Calculated properties

rhombohedral LuGaAl<sub>2</sub>O<sub>6</sub> in #146 by RPBE => electron effective mass 0.36 m_e
monoclinic V<sub>3</sub>NiP<sub>2</sub> in #6 by DFT-PBE => largest spin moment on one atom 0.000 μB
orthorhombic ordered Ba<sub>0.5</sub>Sr<sub>0.5</sub>TiO<sub>3</sub> in #38, uniaxial strain ε = -4.5% along [001] by DFT-HSE06 => computed band gap 3.10 eV [measured: Ba0.5Sr0.5TiO3 (alloy, Pm-3m): optical gap 3.05 eV (film, spin-coated at 5500 rpm on Si(100), annealed 850 C, reflectance Tauc plot)]
tetragonal ordered SrZr<sub>0.5</sub>Ti<sub>0.5</sub>O<sub>3</sub> in #99 by DFT (LDA) => density 5.350 g/cm³, mean distance to the nearest neighbour 2.084 Å, lattice constant a 3.967 Å, lattice constant c 8.095 Å
hcp Cd, uniaxially strained by +2.25% along [11-20], zero transverse strain by PET-MAD-S 1.6 (machine-learned potential) => lowest optical phonon at the zone centre (negative if imaginary) 29.41 cm⁻¹
cubic SrTiO<sub>3</sub> by DFT-PBEsol (remark: without LO-TO splitting) => highest zone-center phonon 533 cm-1 [measured: highest zone-centre phonon 544 cm⁻¹ (cubic perovskite, single crystal, 300 K, infrared ellipsometry)]
trigonal BaMg<sub>2</sub>P<sub>2</sub> in #164, +2.25% (0001) biaxial strain, out-of-plane dimension fixed by PET-OMat-S+D3(BJ) (machine-learned potential) => energy relative to the unstrained cell 9.790 meV/atom, mean in-plane stress, positive in tension 2.687 GPa
hexagonal ordered Si<sub>0.5</sub>Ge<sub>0.5</sub> in #187, uniaxial strain ε = -0.8% along [11-20] by PET-OMat-S (machine-learned potential) (remark: without LO-TO splitting) => highest zone-center phonon 479 cm-1 [measured: Si0.5Ge0.5 (diamond-type random alloy, Fd-3m): highest zone-centre phonon 490 cm⁻¹ (film, 300 K, Raman scattering)]
tetragonal ordered Cd<sub>0.5</sub>Hg<sub>0.5</sub>S in #115, -1.5% isotropic strain within the (001) plane by DFT-PBEsol => energy relative to the unstrained cell 1.690 meV/atom, mean in-plane stress, positive in tension -0.697 GPa
HfSe<sub>2</sub>, 2D form, uniaxially strained in-plane by +0.8%, normal to a shortest lattice vector by MACE-MPA-0 (machine-learned potential) => lowest optical phonon at the zone centre (negative if imaginary) 109.3 cm⁻¹
monoclinic Cd<sub>3</sub>In<sub>2</sub>SiO<sub>8</sub> in #8 by MACE-MPA-0 (machine-learned potential) => formation energy -1.50 eV/atom
Pd3PtSe4S4 in P-1, +3% biaxial strain in the (001) plane by DFT-PBEsol => lattice constant a 5.725 Å, lattice constant b 5.855 Å, lattice constant c 7.032 Å, density 6.758 g/cm³, mean distance to the nearest neighbour 2.306 Å, shortest distance from S to its first shell of neighbours 2.097 Å